Computed values

crystal & space group & experimental value & functional & calculated bandgap [eV] \\
\hline
tetragonal CdIn2GeN4 & I-4 & - & HSE06 & 1.02 \\
orthorhombic Cs2AgCl3 & Pnma & - & HSE06 & 4.57 \\
chalcopyrite BeSiAs2 & I-42d & - & HSE06 & 1.65 \\
rhombohedral ordered Sr0.5Ca0.5S & R-3m & - & HSE06 & 3.41 \\
cubic InBH4 & F-43m & - & HSE06 & 3.81 \\
rhombohedral Na2Mg5Al18O32F2 & R3m & - & r2SCAN & 4.41 \\
trigonal BaCa2P2 & P-3m1 & - & LAK & 2.05 \\
KLa16Au24Al7 & Cm & - & r2SCAN & 0.00 \\
1T-HfSe2 & P-3m1 & band gap 1.13 eV & an optimally tuned hybrid with spin-orbit coupling & 1.16 \\
hexagonal CrRuP & P-62m & - & PBEsol & 0.00 \\
tetragonal HgIn2Se4 & I-42m & HgIn2Se4 (I-4): band gap 1.58 eV (experimental column of Table 2) & HSE06 & 1.35 \\
monoclinic MgSc4Al6O16 & C2 & - & HSE06 & 5.46 \\
cubic Hf3Al & Pm-3m & - & r2SCAN & 0.00 \\
hexagonal SrLaMnAlO6 & P6_3/mmc & - & HSE06 & 3.51 \\
trigonal Si5C5H2 & P-3m1 & - & DD-r2SCANH & 3.39 \\
orthorhombic Co4Ni4PtAl & Cmmm & - & r2SCAN & 0.00 \\